First-principles data

AuBe5-type ZrNi5 was studied in r2SCAN+rVV10, where its magnetic moment equals 0.25 μB per atom. Within DFT-HSE06, GaAl2B2P5 (R3m) is found to have a theoretical band gap of 1.42 eV. Ba2CuO3 (Immm) (+0.75% biaxial strain in the (001) plane) was studied in DFT-r2SCAN, where its longest distance from O to its first shell of neighbours equals 2.074 Å and its strain normal to the (001) plane equals -0.551 %. Within MACE-MPA-0 (machine-learned potential), tetragonal Hg5S3Te2 (I-4m2, #119) (using the Cd5S3Te2 cell parameters) (remark: without LO-TO splitting) is found to have a highest zone-center phonon of 226 cm⁻¹. monoclinic InAl3N3As (Pm, #6) was studied in PET-OMAD-S (machine-learned potential), where its formation energy equals -0.70 eV per atom. HgSnS (P3m1) was studied in DFT (LDA), where its formation energy equals -0.34 eV per atom. Within DFT (LDA), monoclinic Bi2Te2S (C2/m, #12) is found to have a volume of 30.2 Å³ per atom. In the lab, Bi2Te2S (R-3m) shows a volume of 32.48 Å³/atom (diffraction). Within DFT-r2SCAN, trigonal In2Al4N3Sb3 (P3m1, #156) is found to have a lowest optical phonon at the zone centre (negative if imaginary) of 30.83 cm⁻¹.